AlIn3O6 in R3, -1.6% biaxial strain in the (11-20) plane by GGA-PBE → calculated band gap 1.64 eV
B2 PdCu, at 3 GPa by GGA-PBEsol → atomic volume 12.8 Å³ per atom; vs observed: PdCu (Pm-3m) at ambient pressure: volume 13.34 Å³/atom (diffraction)
wurtzite SiC, -0.5% uniaxial strain along [0001] by r2SCAN meta-GGA → cell parameter a 3.076 Å, lattice constant c 5.022 Å, calculated density 3.237 g/cm^3, average nearest-neighbor distance 1.881 Å, minimum first-shell distance around Si 1.881 Å, longest Si–X distance (X = first-shell neighbor) 1.890 Å; vs observed: unstrained SiC (2H wurtzite, P63mc): density 3.2 g/cm³ (single crystal, X-ray density, X-ray diffraction); unstrained SiC (α, wurtzite, P63mc): a = 3.081, c = 5.039 Å
KCo2In9 in P6/mmm by GGA-PBEsol → formation energy per atom -0.12 eV/atom
orthorhombic WMo₂Si₆ in C222, +1% biaxial strain in the (010) plane by rSCAN → atomic volume 13.5 Å³ per atom
tetragonal Pb₂ZrSnO₆ in I4/m by mBJ → me* 0.37 m0
orthorhombic NaInSTe in Pmm2 by PET-OMAD-S (machine-learned potential) (remark: without LO-TO splitting) → highest optical phonon frequency at Γ 304 cm⁻¹
orthorhombic Ag₃Co in Imm2, on the lattice of Ru3Co by WC → calculated band gap 0.00 eV
tetragonal PtHg₃Se₃Te in P4/mmm, on the lattice of PtPb3Se3Te by r2SCAN meta-GGA (remark: doubtful) → near-Fermi-level density of states (DOS, window half-width ≈ 0.2 eV) 0.596 states/eV per atom
orthorhombic ordered PbS₀.₁₂₅Se₀.₈₇₅ in Amm2, +1% uniaxial strain along [100] by GFN1-xTB (tight binding) → atomic volume 26.2 Å³ per atom
YCu4Al8 in I4/mmm by GGA-PBE → cell parameter a 8.806 Å, lattice constant c 5.139 Å, calculated density 4.658 g/cm^3, average nearest-neighbor distance 2.637 Å, minimum first-shell distance around Y 3.066 Å, longest Y–X distance (X = first-shell neighbor) 3.368 Å; vs observed: a = 8.72, c = 5.16 Å (CeMn4Al8 type)
trigonal Mo₂CuCo in P3m1 by GGA-PBEsol → formation energy per atom 0.30 eV/atom
monoclinic MnCr₂Se₄ in C2/m, on the lattice of MnCr2S4 by GGA-PBEsol → average nearest-neighbor distance 2.388 Å, mean radius of the first coordination shell around the selenium site 2.444 Å
rhombohedral RuCo₃Si₄ in R3, -2% biaxial strain in the (0001) plane by GGA-PBE → magnetic moment 0.12 Bohr magnetons per atom
trigonal Ga₂S₂Se in P-3m1 by PBE+D3(BJ) → atomic volume 22.5 Å³ per atom
trigonal Bi₅AsSe₃Te₃ in P3m1, +3% biaxial strain in the (0001) plane by RPBE+D3 (remark: doubtful: the k-points may have missed a band edge, or a crossing of bands) → calculated band gap 0.15 eV
orthorhombic KLaZr₂O₆ in Pmm2 by SevenNet-0 (machine-learned potential) → modulus of rigidity (Hill average) 58.22 GPa, E_VRH 151.5 GPa
monoclinic SnZnS₂ in Pm by rVV10 → cell parameter a 4.440 Å, lattice constant b 3.938 Å, lattice constant c 6.114 Å, calculated density 3.969 g/cm^3, average nearest-neighbor distance 2.395 Å, lattice parameter β (conventional cell) 103.8 °
cubic Au₃Cu in Pm-3m, +2% uniaxial strain along [001] by GGA-PBEsol → near-Fermi-level density of states (DOS, window half-width ≈ 0.2 eV) 0.311 states/eV per atom, mean Fermi speed 8.293 10⁵ m/s, E_strained − E_unstrained 1.024 meV atom⁻¹, tension-positive uniaxial stress 1.338 GPa
trigonal InGa₂BP₄ in P3m1, P3m1 order with 10% unlike pairs by GFN1-xTB (tight binding) → total energy minus that of the P3m1 configuration in which 20% of pairs are unlike 8.350 meV atom⁻¹
beta-Sn₃N₄ in P6₃/m, -3% biaxial strain in the (0001) plane, other dimensions held by r2SCAN meta-GGA → average in-plane stress (tensile positive) -9.088 GPa
trigonal LaScO₃ in P3m1 by HSE06 hybrid DFT → calculated band gap 5.11 eV; vs observed: LaScO3 (Pnma): band gap 6.0 eV (onset of optical conductivity)
rhombohedral Mn₅Al₂B₂C in R-3m by GGA-PBE → cell parameter a 2.891 Å, lattice constant c 44.70 Å
trigonal Tl₂SnF₆ in P-3m1 by CHGNet 0.3.0 (machine-learned potential) → atomic volume 18.7 Å³ per atom